PBE+D3(BJ) predicts that an ultrathin sheet of YScCl₆ (space group R3, No. 146) (1 layer) has an IP of 8.2 eV. LDA predicts that a slab model of the (010) surface of Hg₂ZnTe₃ (about 13 Å thick ({110} on the underlying cubic axes), with S for the outermost Te) has an IP of 5.2 eV. rev-vdW-DF2 predicts that an ultrathin sheet of diantimony trisulfide (space group R3̄m, No. 166) (3 layers) has an IP of 5.8 eV. SCAN predicts that the (010) surface of NbVO5 (space group Cm) (3.7 Å film) has an IP of 7.2 eV. PBEsol gives the (100) surface of ZrTiO4 (space group I-4m2) (7.8 Å film) an IP of 6.8 eV. LDA predicts that the LaCu₂InO₄ (010) surface (space group C2/m, No. 12) (9.1 Å film) has an IP of 4.4 eV. PBE predicts that the (001) surface of CdSnO3 (space group Pnma) (11.1 Å film) has an IP of 6.6 eV. HSE06@PBE gives the (001) surface of ZnAs (space group Pbca) (11.5 Å film) an IP of 5.1 eV. LDA gives the InGaO₃ (0001) surface (space group R3̄, No. 148) (9.3 Å film) an IP of 6.6 eV. PBE predicts that the CdZnSe₂ (112̄0) surface (space group P3m1, No. 156) (6.2 Å film) has an IP of 5.8 eV. PBE gives the SnGeSeTe (112̄0) surface (space group R3m, No. 160) (19.1 Å film) an IP of 4.6 eV. PBE+D3(BJ) gives the LaSO (110) surface (space group Cmce, No. 64) (5.4 Å film) an IP of 4.1 eV. r²SCAN+rVV10 gives an ultrathin sheet of dithallium oxide (space group R3̄m, No. 166) (1 layer) an IP of 5.1 eV. HSE06@PBE predicts that the KMgAs (100) surface (space group P4/nmm, No. 129) (11.4 Å film) has an IP of 4.0 eV. LDA gives an ultrathin sheet of InGaSe₂ (space group P3m1, No. 156) (2 layers) (remark: doubtful) an IP of 5.5 eV. PW91 predicts that the (11-20) surface of CdZnSSe (space group P3m1) (4.1 Å film) has an IP of 6.2 eV. WC predicts that the (100) surface of In4GaSb5 (space group Imm2) (4.6 Å film) has an IP of 4.7 eV. HSE06@PBE gives the CsKF₂ (110) surface (space group P4/mmm, No. 123) (5.7 Å film) an IP of 6.8 eV. r²SCAN predicts that an ultrathin sheet of 3R-moly disulfide (3 layers) (remark: doubtful) has an IP of 5.5 eV. Experiment gives MoS2 (2H monolayer, P63/mmc) an ionisation energy of 6.02 eV (monolayer, UPS). PBE predicts that the (110) surface of SnS2 (space group I-42d) (13.0 Å film) has an IP of 6.6 eV. In the lab, SnS2 (P-3m1) shows an ionisation energy of 6.44 eV (single crystal, 300 K, slight surface contamination, possible band bending, XPS). rev-vdW-DF2 gives a sheet of GeCrTe3 (space group R-3) (1 layer) an IP of 5.1 eV. PBEsol gives the Li₂GaAlO₄ (010) surface (space group C2/m, No. 12) (7.1 Å film) an IP of 5.8 eV. PBEsol gives the (110) surface plane of vacancy-ordered double perovskite cesium hexabromoplatinate(IV) (11.3 Å film) an IP of 6.3 eV. PBE gives the copper silver sulfide (100) surface (space group Cmcm, No. 63) (5.8 Å film) an IP of 5.4 eV.